Simulation summary

- wurtzite AlN with La on 8.33% of the cation sites, with the dopants filling adjacent basal planes in turn, stress-free, Al44La4N48 cell: DFT-r2SCAN (remark: not checked against measurements) unit-cell parameter a 3.174 angstrom, lattice constant c 5.111 angstrom
- rutile TiO2 with 1 Pb for Ti and 1 O vacancy in 16 formula units, lowest arrangement found, stress-free, space group Cm, the ideal rutile cell's axes a ≤ b: DFT (LDA) (remark: not checked against measurements; the rutile cell is partly reconstructed; the rutile cell can't hold a distortion that may lower it) cell parameter a 4.588 angstrom, length of lattice vector b 4.588 angstrom, lattice parameter c 2.931 angstrom, formula-unit volume 30.85 Å³, largest cell-angle deviation Δθ<sub>max</sub> from 90° 1.0 deg
- zinc blende Al<sub>0.83</sub>Sc<sub>0.17</sub>N with O on 12.5% of the anion sites and compensating vacancies on 4.17% of the cation sites, zero external stress, random alloy modelled by one Al<sub>38</sub>Sc<sub>8</sub>N<sub>42</sub>O<sub>6</sub> SQS: DFT-r2SCAN (remark: not checked against measurements) unit-cell parameter a 4.436 angstrom
- chemically disordered fcc Al<sub>0.917</sub>Ga<sub>0.083</sub>: DFT-r2SCAN a-axis lattice parameter 4.001 angstrom, average Al-Al bond length 2.828 angstrom, average Al-Ga bond length 2.837 angstrom, average Ga-Ga bond length 2.862 angstrom
- wurtzite-structure Al<sub>0.67</sub>Sc<sub>0.33</sub>N with 12.5% of its cation sites occupied by La, zero external stress, random alloy modelled by one Al<sub>26</sub>Sc<sub>16</sub>La<sub>6</sub>N<sub>48</sub> SQS: DFT (LDA) (remark: not checked against measurements) unit-cell parameter a 3.348 angstrom, lattice constant c 5.063 angstrom
- perovskite SrTiO3 with 1 Al for Ti and 1 interstitial H in 4 formula units, lowest arrangement found, stress-free, space group P1, pseudocubic axes a ≤ b ≤ c: DFT-PBEsol (remark: not checked against measurements) cell parameter a 3.843 angstrom, length of lattice vector b 3.901 angstrom, lattice parameter c 3.912 angstrom, formula-unit volume 58.64 Å³, mean octahedron–anion–octahedron bond angle 170.2 deg, largest cell-angle deviation Δθ<sub>max</sub> from 90° 0.9 deg
- Mg and Ta co-doped wurtzite AlN (25% and 12.5% of cation sites, respectively), (0001) film, 0% epitaxial strain, one Al<sub>30</sub>Mg<sub>12</sub>Ta<sub>6</sub>N<sub>48</sub> SQS supercell: DFT (LDA) (remark: not checked against measurements) unit-cell parameter a 3.201 angstrom, lattice constant c 5.002 angstrom
- rutile-phase TiO<sub>2</sub> containing 2 Ga in place of Ti and 1 vacant O site per 8 formula units, most stable configuration found, (101)-oriented film pseudomorphic on IrO<sub>2</sub>, P1 symmetry, axes of the ideal rutile cell: r2SCAN+rVV10 (remark: not checked against measurements; for one orientation of the dopants) cell parameter a 4.620 angstrom, length of lattice vector b 4.475 angstrom, lattice parameter c 2.985 angstrom, formula-unit volume 30.84 Å³, largest cell-angle deviation Δθ<sub>max</sub> from 90° 1.7 deg
- Zr2Al3 (space group Fdd2), axes c < a < b: DFT-r2SCAN a-axis lattice constant 9.594 angstrom, length of lattice vector b 13.949 angstrom, lattice parameter c 5.565 angstrom; vs lab value: a = 9.601, b = 13.906, c = 5.574 Å (on the paper's own axes)
- L12 Zr<sub>3</sub>In: DFT-PBEsol a-axis lattice constant 4.410 angstrom; vs lab value: a = 4.46 Å (diffraction)
- Sc-alloyed layered hexagonal GaN (buckling fixed at zero) with an overall Sc cation fraction of 16.7% and doped and undoped layers alternating along the c axis, Ga<sub>40</sub>Sc<sub>8</sub>N<sub>48</sub> cell at its equilibrium lattice parameters: DFT-r2SCAN unit-cell parameter a 3.386 angstrom, lattice constant c 4.613 angstrom
- wurtzite-structure GaN with 8.33% of its cation sites occupied by Lu, (0001) film, 0% epitaxial strain, one Ga<sub>44</sub>Lu<sub>4</sub>N<sub>48</sub> SQS supercell: DFT-r2SCAN (remark: not checked against measurements) unit-cell parameter a 3.228 angstrom, lattice constant c 5.216 angstrom
- wurtzite-structure Al<sub>0.67</sub>Sc<sub>0.33</sub>N with 8.33% of its cation sites occupied by Y, (0001) film, -2% epitaxial strain, one Al<sub>28</sub>Sc<sub>16</sub>Y<sub>4</sub>N<sub>48</sub> SQS supercell: DFT-PBEsol (remark: not checked against measurements) unit-cell parameter a 3.267 angstrom, lattice constant c 5.129 angstrom
- L12 TaRh<sub>3</sub>: DFT-r2SCAN a-axis lattice constant 3.865 angstrom; vs lab value: a = 3.86 Å (L1_2)
- ZB AlN containing 4.17% chromium (cation basis), zero external stress, random alloy modelled by one Al<sub>46</sub>Cr<sub>2</sub>N<sub>48</sub> SQS: DFT-PBEsol (remark: not checked against measurements) unit-cell parameter a 4.381 angstrom
- wurtzite GaN with Ge on 12.5% of the cation sites and compensating vacancies on 4.17% of the cation sites, stress-free, one quasi-random Ga40Ge6N48 cell: DFT-HSE06 (remark: not checked against measurements) unit-cell parameter a 3.181 angstrom, lattice constant c 5.163 angstrom
- wurtzite AlN with Sc on 16.7% of the cation sites, (0001) film at +1% biaxial strain, one quasi-random Al40Sc8N48 cell: r2SCAN+rVV10 (remark: not checked against measurements) unit-cell parameter a 3.212 angstrom, lattice constant c 4.951 angstrom
- Zn and Hf co-doped wurtzite AlN (8.33% and 8.33% of cation sites, respectively), (0001) film, -1% epitaxial strain, one Al<sub>40</sub>Zn<sub>4</sub>Hf<sub>4</sub>N<sub>48</sub> SQS supercell: r2SCAN+rVV10 (remark: not checked against measurements) unit-cell parameter a 3.130 angstrom, lattice constant c 5.042 angstrom
- perovskite CaZrO3, (001) film at +3% biaxial strain, space group Cc, pseudocubic axes a ≤ b: r2SCAN+rVV10 (remark: not checked against measurements) cell parameter a 4.119 angstrom, length of lattice vector b 4.119 angstrom, lattice parameter c 3.970 angstrom, formula-unit volume 67.33 Å³, mean octahedron–anion–octahedron bond angle 147.1 deg, largest cell-angle deviation Δθ<sub>max</sub> from 90° 1.5 deg
- wurtzite Al0.67Sc0.33N with Gd on 2.08% of the cation sites, stress-free, one quasi-random Al31Sc16GdN48 cell: r2SCAN+rVV10 (remark: not checked against measurements) unit-cell parameter a 3.278 angstrom, lattice constant c 5.005 angstrom
- GaN in the flat-layer P6_3/mmc-type hexagonal structure (planarity imposed), 4.17% of cation sites occupied by B, in-plane cell vectors of the wurtzite phase's (0001) plane scaled by -1% biaxial strain, one special quasi-random Ga<sub>46</sub>B<sub>2</sub>N<sub>48</sub> cell: DFT-PBEsol (remark: not checked against measurements) unit-cell parameter a 3.124 angstrom, lattice constant c 5.291 angstrom
- polar orthorhombic (Pca21) Hf0.5Zr0.5O2 with Ca on 6.25% of the cation sites and compensating vacancies on 3.12% of the O sites, (111) film at 0% biaxial strain, one quasi-random Hf15Zr15Ca2O62 cell: DFT-PBEsol (remark: not checked against measurements) unit-cell parameter a 5.243 angstrom, unit-cell dimension along the b axis 5.042 angstrom, lattice constant c 5.101 angstrom
- β-PdCu: DFT-r2SCAN a-axis lattice constant 2.980 angstrom; vs lab value: a = 2.988 Å
- layered hexagonal phase of AlN containing calcium at 8.33% and tantalum at 4.17% of the cation sites, constrained to stay flat, zero external stress, random alloy modelled by one Al<sub>42</sub>Ca<sub>4</sub>Ta<sub>2</sub>N<sub>48</sub> SQS: DFT-r2SCAN (remark: not checked against measurements) unit-cell parameter a 3.366 angstrom, lattice constant c 4.236 angstrom
- LiLaSn<sub>2</sub> (space group Cmcm), lattice parameters ordered b > a > c: DFT-r2SCAN a-axis lattice constant 4.626 angstrom, length of lattice vector b 19.271 angstrom, lattice parameter c 4.545 angstrom
- wurtzite-structure GaN with 8.33% of its cation sites occupied by Fe, zero external stress, random alloy modelled by one Ga<sub>44</sub>Fe<sub>4</sub>N<sub>48</sub> SQS: r2SCAN+rVV10 (remark: not checked against measurements) unit-cell parameter a 3.181 angstrom, lattice constant c 5.178 angstrom
- Sc-doped rutile TiO<sub>2</sub> with 1 Sc replacing Ti and 1 interstitial Li per 8 formula units, minimum-energy configuration among those sampled, fully optimized, P-1 symmetry, axes as in undistorted rutile, ordered a ≤ b: DFT (LDA) (remark: not checked against measurements) cell parameter a 4.554 angstrom, length of lattice vector b 4.692 angstrom, lattice parameter c 2.934 angstrom, formula-unit volume 31.34 Å³, largest cell-angle deviation Δθ<sub>max</sub> from 90° 0.9 deg
- zb-AlN:Zn,Ti with Zn on 12.5% and Ti on 12.5% of cation sites, zero external stress, random alloy modelled by one Al<sub>36</sub>Zn<sub>6</sub>Ti<sub>6</sub>N<sub>48</sub> SQS: r2SCAN+rVV10 (remark: not checked against measurements) unit-cell parameter a 4.418 angstrom
- layered hexagonal (held flat) GaN with B on 8.33% of the cation sites, clamped to the wurtzite phase's (0001) plane at 0% biaxial strain, one quasi-random Ga44B4N48 cell: r2SCAN+rVV10 (remark: not checked against measurements) unit-cell parameter a 3.125 angstrom, lattice constant c 5.194 angstrom
- RP Ba<sub>3</sub>Hf<sub>2</sub>O<sub>7</sub>, (001) film at +2% biaxial strain, space group Cmcm, the ideal Ruddlesden-Popper cell's axes a ≤ b: DFT (LDA) (remark: not checked against measurements; functionals give different space groups) cell parameter a 4.206 angstrom, length of lattice vector b 4.206 angstrom, lattice parameter c 21.179 angstrom, formula-unit volume 187.33 Å³, mean octahedron–anion–octahedron bond angle 175.9 deg
- layered hexagonal phase of GaN containing zinc at 16.7% and silicon at 16.7% of the cation sites, constrained to stay flat, zero external stress, random alloy modelled by one Ga<sub>32</sub>Zn<sub>8</sub>Si<sub>8</sub>N<sub>48</sub> SQS: r2SCAN+rVV10 (remark: not checked against measurements) unit-cell parameter a 3.275 angstrom, lattice constant c 4.637 angstrom
- wurtzite Al0.83Sc0.17N with Gd on 2.08% of the cation sites, stress-free, one quasi-random Al39Sc8GdN48 cell: DFT (LDA) (remark: not checked against measurements) unit-cell parameter a 3.175 angstrom, lattice constant c 4.981 angstrom